## YbCu4Al8 [Immm], neutral ytterbium antisite on the copper site, 26-atom host supercell
OFR2 results
density of states within about 0.4 eV of the Fermi level: 0.309 states/eV per atom

## CaTl2O4 [Cmcm], barium atom occupying a calcium lattice site, 1 out of 6
rev-vdW-DF2 results
remark: doubtful: it includes the strain energy of another functional's geometry
substitution energy: 0.9 eV

## (1 0 0) Nb5W2 surface [I4/mmm], d_slab = 6.4 Å
optPBE-vdW results
calculated band gap: 0.0 eV

## Ni2AuSn [I4/mmm], lead atom occupying a tin lattice site, 1 out of 8
PBEsol results
lattice constant a: 5.830 Å
lattice constant c: 6.756 Å
mean distance from the doped site to its 12 nearest neighbours: 2.796 Å
change in volume per atom: 0.731 %

## SrAl2As2 [P63/mmc], neutral arsenic vacancy defect, 40-atom host supercell
PBEsol results
remark: doubtful: the moment doesn't fit the electron count, so bands are partly filled on this k-mesh
net spin moment of the cell: 0.556 μB
largest spin moment on one atom: 0.041 μB

## Ti2Ag [I4/mmm], cadmium atom occupying a titanium lattice site, dopant: Cd, 25%
WC results
density of states within about 0.4 eV of the Fermi level: 1.022 states/eV per atom

## NiWO4 (nickel(II) tungstate) [P21/c]
PET-OMat-S (machine-learned potential) results
bulk modulus: 162 GPa
measured: NiWO4 (monoclinic wolframite, P2/c): bulk modulus 137 GPa (powder, high-pressure synchrotron XRD)

## TiPtAuCu [I-4m2], (100) surface, 9.7 Å film
r²SCAN+SOC results
calculated band gap: 0.0 eV